With GGA-PBEsol, we obtain for PrRuSi (P4/nmm) an average volume per atom of 20.3 Å3/atom. Measurements on it find a volume of 20.15 Å³/atom (diffraction).
Calculations on rhombohedral Si₆Tl (R-3m) (non-spin-polarized) with r2SCAN+rVV10 yield a ΔEf of 0.07 eV/atom.
Calculations on tetragonal Ag₂₀Bi₃F₃₂Ru (I-42m) with HSE yield a theoretical electronic band gap of 2.29 eV.
With r2SCAN+D4, we obtain for triclinic Bi₄Cl₂Nb₄O₁₅ (P-1) a ΔEf of -2.29 eV/atom.
With r²SCAN, we obtain for monoclinic K₂La₂NaO₁₂V₃ (C2/c) a shear modulus μ of 19 GPa and an elastic modulus of 50 GPa.
With HSE, we obtain for cubic O₆Ra₂TeZn (Fm-3m) a theoretical electronic band gap of 2.38 eV.
Calculations on tetragonal Cd₅OS₄ (I-4m2) with G0W0 with spin-orbit coupling yield a theoretical electronic band gap of 1.89 eV.
With a learned potential, on slabs that it relaxed and DFT didn't, we obtain for rhombohedral GeN₃Ti₄ (R-3m) an area-weighted surface energy of the Wulff shape (MLIP-relaxed slabs, no DFT relaxation) of 1.66 J/m², a fractional contribution of the dominant facet family to the Wulff surface area, using MLFF-relaxed rather than DFT-relaxed slabs of 91 %, a flatness of the Wulff construction from slabs optimized with a machine-learned interatomic potential and not with DFT of 1, a Wulff shape elongation (MLIP-relaxed slabs, no DFT relaxation) of 1.08 and a Wulff particle sphericity Ψ (surface slabs relaxed by a machine-learning force field, not DFT) of 0.83.
With r²SCAN, we obtain for the (100) surface of La4IrO7 (C2/m) a γ_surf of 1.03 J/m².
With GGA-PBEsol, we obtain for the trigonal Ag₄Al₃Cd(10-11) surface (P3m1) a γ_surf of 0.93 J/m².
Calculations on ErZn2 (Imma) with r²SCAN yield an average volume per atom of 19.1 Å3/atom.
Calculations on monoclinic N₁₄O₈Si₁₅ (Pc) with r²SCAN yield a D_calc of 2.83 g cm⁻³, a formation energy ΔEcp relative to the most competing phases of 27 meV per atom and a cohesive energy Ec of 6.13 eV/atom.
With r2SCAN+rVV10, we obtain for Mg2SnSiP4 (Pc) a ΔEf of -0.46 eV/atom.
Calculations on monoclinic Cr₁₅N₆₄Zn₄₇Zr₂ (Cm) (compare: mixture) with PBEsol against the same mixture relaxed again yield a ΔE vs. competing-phase mixture (PBEsol) of 20 meV per atom.
Calculations on tetragonal CdMgS₄Zn₂ (P-4m2) with r²SCAN yield an average volume per atom of 21.7 Å3/atom.
With r²SCAN, we obtain for trigonal IrO₆Sr₃ (P-31c) an average volume per atom of 16.4 Å3/atom.
Calculations on hexagonal In₂N₃W₂ (P-6m2) with r2SCAN+rVV10 yield an average volume per atom of 13.5 Å3/atom.
With r²SCAN, we obtain for the monoclinic GaO₄Sb(10-1) surface (P2₁/c) a γ_surf of 1.30 J/m².
Calculations on CoGe (P-62m) with r²SCAN yield an average volume per atom of 13.5 Å3/atom.
With r²SCAN, we obtain for trigonal Al₂O₇Pb₄ (P-3) an electron effective mass for density of states calculations of 0.63 m0, a hole density-of-states effective mass of 0.53 m0, a r²SCAN mean hole effective mass mh* of 0.54 m0, a minimum energy separation to the next conduction band for states near the CBM of 1.65 eV, a smallest principal value of the conduction-band effective mass tensor of 0.35 m0 and an electron effective mass in the heaviest direction of 0.53 m0.
With r²SCAN, we obtain for Pd2PtB (Pnma) a ΔEf of -0.23 eV/atom.
Calculations on tetragonal NdO₂TeTm (I4mm) with HSE (remark: 4f levels left out) yield a theoretical electronic band gap of 1.88 eV.
Calculations on orthorhombic Au₅Ge₃La₂ (Ibam) with r²SCAN yield an average volume per atom of 21.3 Å3/atom.
With r²SCAN, we obtain for ThC (P63/mmc) a D_calc of 10.54 g cm⁻³, a formation energy ΔEcp relative to the most competing phases of 34 meV per atom, a cohesive energy Ec of 7.16 eV/atom and a DOS at EF of 0.52 per eV per atom. In the lab, ThC (Fm-3m) shows a density of 10.64 g/cm³ (X-ray density) and a cohesive energy of 1435 kJ/mol (heats of formation).